Calculations on KNp<sub>2</sub>Te<sub>6</sub> [#71] (biaxial ε<sub>∥</sub> = +1%, (001) plane) with r2SCAN+SOC yield a calculated bandgap of 0.00 eV.
With SevenNet-0 (machine-learned potential), we obtain for Ti<sub>3</sub>Ir [#71] (remark: without LO-TO splitting) a highest optical phonon frequency at Γ of 232 1/cm.
With PBEsol, we obtain for Fe<sub>2</sub>Co<sub>5</sub>Ni<sub>5</sub> [#12] (biaxial ε<sub>∥</sub> = -0.5%, (010) plane) a net magnetization of 1.36 μ_B/atom.
Calculations on HfZr2PdNi3P4 [Pm] with SevenNet-l3i5 (machine-learned potential) yield a bulk elastic modulus of 142 GPa.
With MACE-MPA-0 (machine-learned potential), we obtain for TaMoPt<sub>4</sub> [#47] a bulk elastic modulus of 265 GPa.
With r²SCAN, we obtain for Ta<sub>2</sub>NbS<sub>4</sub> [#6] a V/N of 19.3 Å³/atom.
Calculations on NbMo<sub>8</sub> [#139] with HSEsol yield a V/N of 15.4 Å³/atom.
Calculations on MnTiSb<sub>2</sub> [#164] (lattice fixed to that of MnHfSb<sub>2</sub>) with r²SCAN yield an average nearest-neighbor distance of 2.858 Å and a mean bond length between the Ti site and its 8 nearest neighbours of 2.964 Å.
With rev-vdW-DF2, we obtain for AlB<sub>4</sub>N<sub>3</sub>P<sub>2</sub> [#42] a calculated direct gap E<sub>g</sub>,dir of 0.956 eV.
Calculations on C20H16Br2 [P-1] (-1.6% biaxial strain in the (001) plane) with rVV10 yield a V/N of 10.0 Å³/atom. In the lab, unstrained C20H16Br2 (P-1) shows a volume of 10.60 Å³/atom (133 K, diffraction).
Calculations on ordered PbSn<sub>2</sub>Mg<sub>0.5</sub>Cd<sub>0.5</sub>Te<sub>4</sub> [#69] with PET-MAD-S 1.6 (machine-learned potential) yield a lowest Γ-point phonon frequency excluding acoustic modes (imaginary reported as negative) of -44.08 1/cm.
With PBEsol, we obtain for KCdCl<sub>2</sub>Br [#123] an E<sub>f</sub> of -1.39 eV per atom.
Calculations on ordered Sc<sub>2</sub>Te<sub>0.25</sub>S<sub>0.75</sub> [#107] with r²SCAN yield a V/N of 21.9 Å³/atom.
With BEEF-vdW, we obtain for CdGa<sub>3</sub> [#65] (+2% strain along [010], no Poisson relaxation) (remark: doubtful) an average band velocity magnitude at E<sub>F</sub> of 10.80 10⁵ m/s and a strain energy per atom of 1.167 meV/atom.
With PBEsol, we obtain for UNiSn<sub>2</sub> [#129] (remark: not the ground state) a density of 10.83 g/cm³, an average nearest-neighbor distance of 2.813 Å, an a-axis lattice constant of 4.365 Å, a lattice constant c of 8.597 Å and a d<sub>avg</sub> (Sn site to first-shell neighbours) of 3.026 Å.
With PET-OMat-S (machine-learned potential), we obtain for Co7Ir [P4/mmm] an E<sub>f</sub> of 0.11 eV per atom.
Calculations on Tl<sub>2</sub>Cu<sub>2</sub>HfSe<sub>4</sub> [#12] with SevenNet-0 (machine-learned potential) yield a V/N of 24.0 Å³/atom.
With r²SCAN, we obtain for Sc<sub>2</sub>TiNbGe<sub>2</sub> [#115] (biaxial ε<sub>∥</sub> = +3%, (001) plane) an a-axis lattice constant of 4.030 Å, a lattice constant c of 7.234 Å, a density of 5.314 g/cm³, an average nearest-neighbor distance of 2.800 Å, a shortest Sc–X distance (X in the first shell) of 2.850 Å and a longest Sc–neighbour distance in the first coordination sphere of 2.905 Å.
With PBEsol, we obtain for Cu<sub>3</sub>AsS<sub>2</sub>Se<sub>2</sub> [#42] (biaxial ε<sub>∥</sub> = +2.4%, (100) plane) a D(E) averaged from about 0.2 eV below to about 0.2 eV above E<sub>F</sub> of 0.350 states/eV per atom, a strain energy per atom of 8.372 meV/atom and an avg. in-plane stress (+ = tension) of 2.807 GPa.
With PET-OMat-S (machine-learned potential), we obtain for RhPt<sub>5</sub> [#123] (biaxial ε<sub>∥</sub> = +4.5%, (001) plane) a strain energy per atom of 29.24 meV/atom and an avg. in-plane stress (+ = tension) of 5.955 GPa.
With HSE06+D3, we obtain for C<sub>2</sub>N<sub>4</sub>O<sub>4</sub>Te<sub>3</sub> [#15] (+2% uniaxial strain parallel to [100]) a V/N of 19.1 Å³/atom.
Calculations on CsAs<sub>4</sub>N<sub>3</sub>O<sub>6</sub> [#191] (sheared by +3.6% between the [1-100] and [11-20] axes) with PET-OMat-S (machine-learned potential) yield a strain energy per atom of 2.486 meV/atom and a shearing stress of 1.153 GPa.
With r²SCAN, we obtain for CaLaSe2 [P4/mmm] (-0.75% biaxial strain in the (001) plane) an a-axis lattice constant of 4.233 Å, a lattice constant c of 6.055 Å, a density of 5.157 g/cm³, an average nearest-neighbor distance of 2.993 Å, a shortest Ca–X distance (X in the first shell) of 2.993 Å and a longest Ca–neighbour distance in the first coordination sphere of 3.027 Å.
With HSE12s, we obtain for Mn2GeSe4 [I-42m] (-2.4% uniaxial strain along [001], other dimensions held) a CBM effective mass of 0.55 m0.
With PET-OMat-S (machine-learned potential), we obtain for SrCuNiP2 [F222] (F222 order) a V/N of 16.0 Å³/atom.
With PET-OMat-S (machine-learned potential), we obtain for TiAl2 [Cmmm] (+1.5% biaxial strain in the (100) plane) a strain energy per atom of 4.147 meV/atom and an avg. in-plane stress (+ = tension) of 2.718 GPa.
With MACE-MPA-0 (machine-learned potential), we obtain for W2CoPt2Ni [P4mm] a stiffness matrix element C44 of 155.7 GPa, a Hill-averaged Poisson ratio of 0.312, a longitudinal sound velocity v<sub>l</sub> (polycrystalline) of 5.054 km s⁻¹, a transverse elastic wave velocity in the polycrystal of 2.642 km s⁻¹ and an elastic-constant Debye temperature T<sub>D</sub> of 363.7 K.
Calculations on TiGeO<sub>4</sub> [#82] with optPBE-vdW yield a lowest photon energy hν with α ≥ 10 μm⁻¹ of 4.605 eV, a power reflection coefficient at 589 nm of 7.333 %, a n at 589 nm of 1.743, an absorption index k at 589 nm of 0.000, a n at 193 nm of 1.831 and an absorption index k at 193 nm of 1.438.
With r2SCAN+D3(BJ), we obtain for C<sub>8</sub>H<sub>26</sub>Al<sub>2</sub>N<sub>4</sub> [#2] (biaxially strained by +2% in the (001) plane, cell otherwise fixed) a directional harmonic mean hole mass ⟨1/m<sub>h</sub>*⟩⁻¹ of 3.164 m0, a strain energy per atom of 0.381 meV/atom and an avg. in-plane stress (+ = tension) of 0.395 GPa.
With PET-OMAD-S (machine-learned potential), we obtain for ordered CdGe<sub>0.5</sub>Si<sub>0.5</sub>N<sub>2</sub> [#121] a V/N of 12.3 Å³/atom.
With PET-OMAD-S (machine-learned potential), we obtain for Pb<sub>4</sub>SnS<sub>4</sub>Te [#107] (+1% uniaxial strain parallel to [100]) a strain energy per atom of 0.344 meV/atom and a σ<sub>uniaxial</sub> (tensile > 0) of 0.393 GPa.
Calculations on α-PbO2-type tin dioxide [#60] (biaxially strained by -4.5% in the (100) plane, cell otherwise fixed) with r²SCAN yield a CBM effective mass of 0.25 m0. Experimentally, unstrained SnO2 (P42/mnm) has an electron mass of 0.3 m_e (density-of-states).